Mg4ZnHg3F8 (R-3m, rhombohedral)
functional: DFT (PBEsol)
atomic volume: 17.3 Å³ per atom

TiCo (Immm, orthorhombic)
functional: DFT (PBEsol)
atomic volume: 12.8 Å³ per atom

Zr2TaFe (P4mm, tetragonal)
functional: PET-OMat-S (machine-learned potential)
atomic volume: 18.5 Å³ per atom

MoRh6Ge (P4/mmm, tetragonal)
functional: DFT (PBEsol)
atomic volume: 13.8 Å³ per atom

SnGe (Cm, monoclinic)
functional: DFT (PBEsol)
atomic volume: 28.6 Å³ per atom

Ni2AgAl3 (P4/mmm)
functional: HISS
atomic volume: 13.2 Å³ per atom

Rh7Pt (Immm, orthorhombic)
functional: DFT (r2SCAN)
atomic volume: 13.9 Å³ per atom

orthorhombic La2CoO4
functional: DFT (r2SCAN)
atomic volume: 13.7 Å³ per atom
measured: volume = 13.50 Å³/atom (diffraction)